Calculated properties

Ba2MnAlN3 in P-1 by DFT (r2SCAN) -> maximum on-site magnetic moment 3.34 μ_B, volume magnetization μ0M 0.00 T, energetic preference for ferromagnetism over the lowest-lying alternative ordering -302 meV per magnetic atom
VZnC in #12 by DFT (r2SCAN) -> maximum on-site magnetic moment 0.19 μ_B, volume magnetization μ0M 0.00 T, magnitude of the spin polarisation of the Fermi-level density of states 1 %
Fe₃Pd₂Pt in #65 by DFT (r2SCAN) -> maximum on-site magnetic moment 3.29 μ_B, volume magnetization μ0M 1.50 T, magnitude of the spin polarisation of the Fermi-level density of states 60 %, energetic preference for ferromagnetism over the lowest-lying alternative ordering 68 meV per magnetic atom
Ru₂WO₇ in #14 by r2SCAN+rVV10 -> maximum on-site magnetic moment 0.93 μ_B, volume magnetization μ0M 0.00 T
Co₃Ag₃Sb₄ in #123 by r2SCAN+rVV10 (remark: the magnetic order is undecided) -> maximum on-site magnetic moment 2.15 μ_B, volume magnetization μ0M 0.00 T, magnitude of the spin polarisation of the Fermi-level density of states 0.00 %, energetic preference for ferromagnetism over the lowest-lying alternative ordering -2 meV per magnetic atom
Mn₃AlC in #221 by DFT (PBEsol) -> maximum on-site magnetic moment 1.09 μ_B, volume magnetization μ0M 0.81 T, magnitude of the spin polarisation of the Fermi-level density of states 37 %, energetic preference for ferromagnetism over the lowest-lying alternative ordering 23 meV per magnetic atom; vs measured: ordered moment = 1.25 μB (perovskite type, for Mn), net moment = 0.72 μB/atom (extrapolated to 0 K, from the saturation magnetisation, on an induction-melted alloy)
AlWO₅ in #4 by r2SCAN+rVV10 (remark: the magnetic order is undecided) -> maximum on-site magnetic moment 0.57 μ_B, volume magnetization μ0M 0.08 T, energetic preference for ferromagnetism over the lowest-lying alternative ordering 0.0 meV per magnetic atom
Ti3Sb2S8 in R-3m by HSE06+D3 (remark: the magnetic order is undecided) -> maximum on-site magnetic moment 0.77 μ_B, volume magnetization μ0M 0.08 T, energetic preference for ferromagnetism over the lowest-lying alternative ordering 0.0 meV per magnetic atom